DFT results

Fe₃Co₂Ni (P4/mmm, #123) by MEAM (force field) (remark: without LO-TO splitting) → top zone-centre optical mode 282 cm⁻¹
BiSbSeTe2 (P21/m), +2.4% biaxial strain in the (010) plane by PBE+D3(BJ) (remark: without LO-TO splitting) → top zone-centre optical mode 169 cm⁻¹
aluminium trichloride, two-dimensional (2D) nanosheet, biaxial in-plane strain ε = -1% by r2SCAN meta-GGA (remark: without LO-TO splitting) → top zone-centre optical mode 502 cm⁻¹
ScInN₂ (Pna2₁, #33) by PET-MAD-S 1.6+D3(BJ) (machine-learned potential) (remark: without LO-TO splitting) → top zone-centre optical mode 614 cm⁻¹
NaLiSiH6 (F-43m), +1% uniaxial strain along [111] by DFT (PBE) (remark: without LO-TO splitting) → top zone-centre optical mode 1892 cm⁻¹
germanium disulphide (Pa-3, #205), using the SnS₂ cell parameters by PET-MAD-S 1.6 (machine-learned potential) (remark: without LO-TO splitting) → top zone-centre optical mode 206 cm⁻¹
Cs₄Sn₃S₃ (Fmm2, #42) by PET-OMat-S (machine-learned potential) (remark: without LO-TO splitting) → top zone-centre optical mode 315 cm⁻¹
D022 TaAl3 (I4/mmm), +2% uniaxial strain along [110], other dimensions held by PET-OMat-S (machine-learned potential) (remark: without LO-TO splitting) → top zone-centre optical mode 351 cm⁻¹
LaBiLu2O6 (Pm) by CHGNet 0.3.0 (machine-learned potential) (remark: without LO-TO splitting) → top zone-centre optical mode 520 cm⁻¹
GeBi₂Sb₂Se₇ (P3m1, #156) by rVV10 (remark: without LO-TO splitting) → top zone-centre optical mode 186 cm⁻¹
orthorhombic SiSe2 (Ibam) by PBE+D3(BJ) (remark: without LO-TO splitting) → top zone-centre optical mode 492 cm⁻¹; vs expt.: highest zone-centre phonon = 515 cm⁻¹ (bulk chain structure of edge-sharing tetrahedra, Raman)
Ge₂InGaTe₅ (R3m, #160) by DFT-LDA (remark: without LO-TO splitting) → top zone-centre optical mode 197 cm⁻¹
InGaPSb (Pmm2, #25) by DFT-LDA (remark: without LO-TO splitting) → top zone-centre optical mode 310 cm⁻¹
Ge8S3Se5 (C2/m) by PET-OMat-S (machine-learned potential) (remark: without LO-TO splitting) → top zone-centre optical mode 181 cm⁻¹
Rb₂PbCdI₆ (P4/mmm, #123) by PET-MAD-S 1.6 (machine-learned potential) (remark: without LO-TO splitting) → top zone-centre optical mode 134 cm⁻¹
HgZnTe₂ (R3m, #160), biaxial ε∥ = +2.4%, (0001) plane by PET-MAD-S 1.6 (machine-learned potential) (remark: without LO-TO splitting) → top zone-centre optical mode 172 cm⁻¹